## gold(I) iodide (P4₂/ncm)
PBE+D3(BJ) results
m_h* (harmonic average over directions): 0.493 m₀

## ordered W₀.₅Mo₀.₅O₃ (P4cc), (001) plane strained biaxially by -0.5%
DFT (PBEsol) results
remark: doubtful
m_h* (harmonic average over directions): 1.822 m₀

## Li2TaNbO6 (R-3), at 2.5 GPa
r2SCAN meta-GGA results
m_h* (harmonic average over directions): 1.790 m₀

## 2H-tungsten diselenide, (0001) plane strained biaxially by -1%
PBE+D3(BJ) results
m_h* (harmonic average over directions): 0.885 m₀
strain energy: 3.048 meV per atom
mean in-plane stress σ_∥ (positive = tensile): -2.426 GPa
expt.: WSe2 (2H (Bernal-stacked) bilayer, P63/mmc): hole mass 0.38 m_e (few layers, 2 layers, scanning SET compressibility)